At the DD-PBE0 level, the rubidium sodium lithium sulfide Rb₂NaLiS₂ (space group P-4m2) (with the lattice vectors of K₂NaLiS₂) shows a calculated smallest direct gap of 5.030 eV.
At the HSE06 level, wolframite-type MgMoO₄ shows a calculated smallest direct gap of 3.949 eV. In the lab, MgMoO4 (C2/m) shows an optical gap of 4.97 eV (the energy at which the edge's Urbach tails converge, from 100 to 500 K, by optical absorption, on a single crystal).